DFT-LDA gives a neutral Mg vacancy (V_Mg) in Ga3 Mg1 [P6_3/mmc] (24-site supercell) (remark: doubtful) a N(E) within ~0.4 eV of E_F of 0.409 states/eV per atom. rVV10 predicts that a two-dimensional crystal of Br1 Co1 S1 [Pmmn] (2 layers thick) has a cleaving energy of 0.39 J/m². GGA-PBEsol predicts that the (001) surface of Co2Cu [P2/m] (18.2 Å film) has an average nearest-neighbor distance of 2.414 angstrom, a vertical distance between the film's topmost and bottommost nuclei of 16.24 angstrom and a shortest interatomic distance of 2.340 angstrom. DFT-LDA gives Zn substituting for Al in Mg2AlIn [P2/m] (1 in 8) (remark: doubtful: it includes the strain energy of another functional's geometry) an energy of substitution of 0.01 eV. GGA-PBEsol predicts that the (10-11) surface plane of α-zirconium [P6_3/mmc] (12.1 Å thick film) has a surface energy σ of 1.73 J/m². Experiment gives Zr (α (hcp), P63/mmc) a mean surface energy of 1.9 J/m². MS2 gives the (110) surface of Sc3InAlN5 [I4mm] (4.5 Å film) an EA of 2.93 eV. LDA (VWN) predicts that AlGaSb2 [P-4m2] (remark: doubtful: it includes the strain energy of another functional's geometry) has an E_mix (ref. GaSb and AlSb, both F-43m) of 4.365 meV/atom. MACE-MPA-0 (machine-learned potential) predicts that Al2 In1 N6 Sc3 [Cm] has a heat of formation of -1.27 eV/atom. PET-OMat-S (machine-learned potential) gives the (110) surface plane of Al2 Ni1 Rh1 [P4/mmm] (4.2 Å thick film) a surface energy σ of 1.66 J/m². GGA-PBE gives the (100) surface plane of Ni3 Pt1 [C2/m] (8.5 Å thick film) a N(E) within ~0.2 eV of E_F of 1.656 states/eV per atom, a spin polarization near the Fermi level of -76.20 % and a maximum site-projected spin moment of 0.806 Bohr magnetons. MACE-MPA-0+D3(BJ) (machine-learned potential) gives Se2 Sn1 Zn1 [R3m] an elastic constant C44 of 5.79 GPa and a ν (Hill average) of 0.321. PET-OMat-S (machine-learned potential) gives the (010) surface of Al2In2BP5 [Cm] (3.8 Å film) a surface energy σ of 0.50 J/m². r²SCAN+rVV10 gives a two-dimensional crystal of H2 Mg4 O5 [P-3m1] (2 layers thick) an EA of 0.59 eV. SCC-DFTB (tight binding) gives the (10-10) surface of hcp Ag [P63/mmc] (7.5 Å film) a surface energy σ of 1.11 J/m². In experiments on Ag (Fm-3m), the mean surface energy is 1.14 J/m² (crystal-vapour). HSE06@PBE gives a two-dimensional crystal of antimony trisulfide [R-3m] (3 layers thick) an EA of 4.98 eV. HSE predicts that the (110) surface of half-Heusler TiPtGe [F-43m] (4.2 Å film) (remark: doubtful: the step to a band edge, which was taken from another method's bands, may not hold here) has a calculated min. direct gap of 0.725 eV. r²SCAN gives a neutral C interstitial in AlB2-type YB2 [P6/mmm] (under -1% of biaxial strain in the (0001) plane, 36-atom cell, Y-rich) (remark: doubtful: it includes the strain energy of another functional's geometry) a formation energy E_f of 1.00 eV. MACE-MPA-0 (machine-learned potential) gives Ba1 O6 Sn1 Sr1 Zr1 [F-43m] a volume of 14.6 Å³/atom. r²SCAN predicts that Co on the Si site (Co_Si) (next to 4 Ge, 5 Ni and 1 Pt) in Ge1 Ni2 Pt2 Si3 [P4mm] (1-in-12 doping, with -2% equibiaxial strain parallel to (001)) has a N(E) within ~0.4 eV of E_F of 0.214 states/eV per atom, a spin polarization near the Fermi level of -9.71 %, a cell spin magnetic moment of 2.039 Bohr magnetons and a maximum site-projected spin moment of 1.754 Bohr magnetons. SCAN gives In4As3N [P-43m] a N(E) within ~0.4 eV of E_F of 0.104 states/eV per atom. LAK gives Al8 Co4 Ni2 Pt1 Rh1 [I4/mmm] a total magnetic moment per atom of 0.21 Bohr magnetons per atom. HSE06@PBE predicts that the (110) surface plane of gallium phosphide (7.8 Å thick film) has an ionization potential of 5.82 eV. Measurements on it find an ionisation energy of 6.01 eV ((110) face). DFT-LDA gives a neutral Ga antisite on the Mg site (Ga_Mg) in normal spinel magnesium gallate (28-atom host supercell, chemical potentials taken from the elemental phases) a formation energy E_f of 3.74 eV. GGA-PBEsol predicts that the (11-20) surface plane of Al2 As1 P1 [P3m1] (5.9 Å thick film) has a calculated min. direct gap of 1.374 eV.